Formula  Space group  Case  Theory  Remark  Result  measured
LiFeN  P6₃mc  uniaxial strain ∥ [0001]: +1.5%  HSE06  -  theoretical band gap 1.0 eV  -
GdRu2Ge2  I4/mmm  -1% biaxial strain in the (001) plane  PBEsol  -  net moment 1.4 μB/atom  unstrained GdRu2Ge2 (I4/mmm): saturation moment per atom 1.4 μB (in a saturating field, 2 K, vibrating-sample magnetometry)
Sr₄Co₆MoO₁₆  Fmm2  -  PBE+U  -  volume 17 Å³/atom  -
Ni₂MnIn  P4/mmm  -  PBE  -  theoretical band gap 0.0 eV  -
Fe₃Co₂Pt  P-3m1  -  SevenNet-0 (machine-learned potential)  -  energy of formation -0.1 eV/atom  -
CaTi2SnO6  Fm-3m  -  PBE  -  theoretical smallest direct gap 1.540 eV  -
BaTi2O5  C2/m  +3% biaxial strain in the (001) plane, other dimensions held  PBE  -  mean distance to the nearest neighbour 2.019 Å; shortest distance from O to its first shell of neighbours 1.737 Å; longest distance from O to its first shell of neighbours 2.225 Å  -
Ba₄HfO₆  R-3c  -  SevenNet-0 (machine-learned potential)  -  energy of formation -2.9 eV/atom  -
InSbS2  R-3m  -  PBEsol  -  energy of formation -0.3 eV/atom  -
Y₄O₃S₃  P2/m  -  SevenNet-l3i5 (machine-learned potential)  -  lowest optical phonon at the zone centre (negative if imaginary) -144.2 cm⁻¹  -
PtSb2  P-3m1  -  r²SCAN  -  volume 24 Å³/atom  PtSb2 (Pa-3): volume 22.28 Å³/atom (diffraction)
ZrCrN₂  P-3m1  -  PET-OMat-S (machine-learned potential)  not the ground state; without LO-TO splitting  top optical phonon 566 cm-1  -
CaB₆  Pm-3m  -  PBEsol  -  density 2.476 g/cm³; mean distance to the nearest neighbour 1.860 Å; lattice constant a 4.129 Å; mean distance from the Ca site to its 24 nearest neighbours 3.036 Å  density 2460 kg/m³, or 2.46 g/cm³ (CaB6 type), a = 4.148 Å (CaB6 type, X-ray diffraction)
CdTe  P63/mmc  -  RPBE  -  energy of formation -0.3 eV/atom  CdTe (F-43m): formation enthalpy -24.3 kcal/mol (298 K)
ordered Si₂.₅Ge₀.₅N₄  Pm  -1.6% (100) biaxial strain  PBEsol  -  mean electron mass 0.80 m_e  -
PdNi₇Si₈  Pm  +0.5% (010) biaxial strain  PBE  -  density of states within about 0.4 eV of the Fermi level 0.306 states/eV per atom; energy relative to the unstrained cell 0.078 meV/atom; mean in-plane stress, positive in tension 0.279 GPa  -